SiSn (P6₃mc), -0.5% biaxial strain in the (0001) plane | HSE06 | theoretical band gap 0.8 eV
Co₂HfV₂ (I4/mmm) | PBE | theoretical band gap 0.0 eV
TiSiC₂ (P3m1), +1.2% biaxial strain in the (0001) plane | PBE | theoretical band gap 1.2 eV
VOCl (Pmmn) | vdW-DF2 | theoretical band gap 0.0 eV; vs observed: band gap 2.0 eV (bulk)
diamond-cubic Ge (Fd-3m), at 3 GPa | HSE06 | theoretical band gap 0.6 eV
MnTe (I4̄m2) | WC | theoretical band gap 1.2 eV; vs observed: MnTe (B8, P63/mmc): optical gap 1.3 eV
HfSi2N4 (Pm) | PBE | theoretical band gap 2.5 eV
WMoS4 (P-6m2), at 6 GPa | GW (G0W0@PBE) | theoretical band gap 0.9 eV; vs observed: WMoS4 (alloy, P63/mmc) at ambient pressure: band gap 1.4 eV (photoluminescence at ambient conditions)
PbSnSe₂ (R3̄m) | PBEsol0 | theoretical band gap 0.8 eV
YInAlN₃ (P2₁) | PBE0 | theoretical band gap 3.9 eV
LiInSeTe (P3m1) | AM05 | theoretical band gap 0.2 eV
Ga₂STe₂, 2D sheet, on the lattice of Sb2STe2 | PBE+D3(BJ) | theoretical band gap 0.0 eV
Sn₃ZnO₄ (P1̄) | B3LYP | theoretical band gap 2.1 eV
Ba₂ZrSnO₆ (P4/mmm) | WC | theoretical band gap 3.3 eV; vs observed: BaZr0.5Sn0.5O3 (alloy, Pm-3m): band gap 4.2 eV (UV-vis diffuse reflectance at room temperature)
rock-salt LiF, +0.8% uniaxial strain along [001] | HSE06@PBE | theoretical band gap 11.4 eV; vs observed: unstrained LiF (Fm-3m): band gap 14.0 eV (approximate value)
γ-GaSe (R3m), -3% biaxial strain in the (0001) plane | LDA | theoretical band gap 1.2 eV; vs observed: unstrained GaSe (R3m): band gap 2.0 eV